Computed values

Measurements on unstrained Cu2MnSnS4 (I-42m) find a = 5.52, c = 10.812 Å (295 K, powder XRD). Measurements on unstrained Cu2MnSnS4 (tetragonal, I-42m) find a density of 4.38 g/cm³. We ran DFT (r2SCAN) on stannite copper manganese tin sulfide (I-42m) (under biaxial strain of +0.5% in the (110) plane) and found that its unit-cell parameter a is 5.488 Å, its lattice constant c is 10.86 Å, its crystal density is 4.358 g/cm3, its mean nearest-neighbour distance is 2.338 Å, its shortest bond length from Cu to its first coordination sphere is 2.308 Å and its distance from Cu to its farthest first-shell neighbor is 2.310 Å.
When Bi1 Mg1 O3 (R-3) is calculated with DFT (r2SCAN), the unit-cell parameter a is 5.568 Å, the lattice constant c is 15.05 Å, the crystal density is 6.936 g/cm3 and the mean nearest-neighbour distance is 2.074 Å.
When Ge1 Os2 Ti1 (Fm-3m) is calculated with DFT (r2SCAN), the unit-cell parameter a is 6.084 Å, the crystal density is 14.77 g/cm3 and the mean nearest-neighbour distance is 2.635 Å.
Measurements on unstrained Ni2 Si2 Zr1 (I4/mmm) find a = 3.75, c = 9.68 Å (diffraction). When Ni2 Si2 Zr1 (I4/mmm) (under biaxial strain of -0.75% in the (110) plane) is calculated with DFT (r2SCAN), the unit-cell parameter a is 3.749 Å, the lattice constant c is 9.569 Å, the crystal density is 6.539 g/cm3, the mean nearest-neighbour distance is 2.371 Å, the shortest bond length from Ni to its first coordination sphere is 2.245 Å and the distance from Ni to its farthest first-shell neighbor is 2.245 Å.
We ran DFT (r2SCAN) on Ge6 Pb1 Si1 (I-4) (under biaxial strain of +1% in the (001) plane) and found that its unit-cell parameter a is 5.855 Å, its lattice constant c is 11.50 Å, its crystal density is 5.652 g/cm3, its mean nearest-neighbour distance is 2.485 Å, its shortest bond length from Pb to its first coordination sphere is 2.684 Å and its distance from Pb to its farthest first-shell neighbor is 2.684 Å.
When Mo1 Nb2 Ru9 (P-3m1) is calculated with DFT (r2SCAN), the unit-cell parameter a is 5.455 Å, the lattice constant c is 6.681 Å, the crystal density is 11.49 g/cm3 and the mean nearest-neighbour distance is 2.704 Å.
We ran DFT (r2SCAN) on Ag1 Ga3 La2 (P3m1) (at p = 1.5 GPa) and found that its unit-cell parameter a is 4.570 Å, its lattice constant c is 7.796 Å, its crystal density is 7.006 g/cm3, its mean nearest-neighbour distance is 2.839 Å and its first-shell ⟨d⟩ at the Ga site is 3.028 Å.
We ran DFT (r2SCAN) on Br1 F4 I3 Rb4 (Amm2) and found that its unit-cell parameter a is 5.846 Å, its cell length b is 5.849 Å, its lattice constant c is 20.77 Å, its crystal density is 4.108 g/cm3, its mean nearest-neighbour distance is 2.635 Å and its shortest bond length from F to its first coordination sphere is 2.474 Å.
Measurements on HfO2 (phase not stated) find a density of 10.2 g/cm³. We ran DFT (r2SCAN) on anatase hafnia and found that its unit-cell parameter a is 3.979 Å, its lattice constant c is 10.47 Å, its crystal density is 8.431 g/cm3, its mean nearest-neighbour distance is 2.051 Å, its shortest bond length from Hf to its first coordination sphere is 2.051 Å and its distance from Hf to its farthest first-shell neighbor is 2.120 Å.
When Au3Sn6BiSb2 (C2/m) is calculated with DFT (r2SCAN), the unit-cell parameter a is 7.356 Å, the cell length b is 12.73 Å, the lattice constant c is 7.123 Å, the crystal density is 9.312 g/cm3, the mean nearest-neighbour distance is 2.886 Å and the lattice angle β of the conventional cell is 110.1 deg.
When SrO2 (tetragonal, I4/mmm) at ambient pressure is measured, the density is 4.71 g/cm³ (X-ray density). We ran hybrid DFT (HSE06) on SrO₂ (strontium peroxide) (Immm) (at p = 10 GPa) and found that its unit-cell parameter a is 4.133 Å, its cell length b is 4.217 Å, its lattice constant c is 4.771 Å, its crystal density is 4.777 g/cm3, its mean nearest-neighbour distance is 1.804 Å and its shortest bond length from Sr to its first coordination sphere is 2.483 Å.
We ran DFT (r2SCAN) on Au1 Ir3 (R-3m) and found that its unit-cell parameter a is 2.757 Å, its lattice constant c is 27.28 Å, its crystal density is 21.46 g/cm3, its mean nearest-neighbour distance is 2.697 Å, its shortest bond length from Ir to its first coordination sphere is 2.677 Å and its distance from Ir to its farthest first-shell neighbor is 2.874 Å.